Computed values

When NbPtAl (space group F-43m) is calculated with r2SCANh, the average volume per atom is 18.3 Å^3/atom.
We ran r²SCAN on SrFeO4 (space group I4_1/a) and found that its average volume per atom is 13.7 Å^3/atom.
We ran PBEsol on SbAs3O6 (space group P2_12_12_1) and found that its average volume per atom is 15.9 Å^3/atom.
We ran r²SCAN on Ta2O5 (space group C2/m) and found that its average volume per atom is 13.0 Å^3/atom. As measured, Ta2O5 (Pmmm) has a volume of 12.73 Å³/atom (diffraction).
When Ag2SiTe3 (space group Imm2) is calculated with HSE06, the average volume per atom is 30.6 Å^3/atom.
When Bi12RuO20 (space group R3) is calculated with r²SCAN, the average volume per atom is 16.4 Å^3/atom.
We ran r²SCAN on CuGaAl2Si2O10 (space group Pca2_1) and found that its average volume per atom is 10.8 Å^3/atom.
We ran r2SCAN+U+rVV10 on T-CuO and found that its average volume per atom is 9.9 Å^3/atom. As measured, CuO (C2/c) has a volume of 9.85 Å³/atom (diffraction).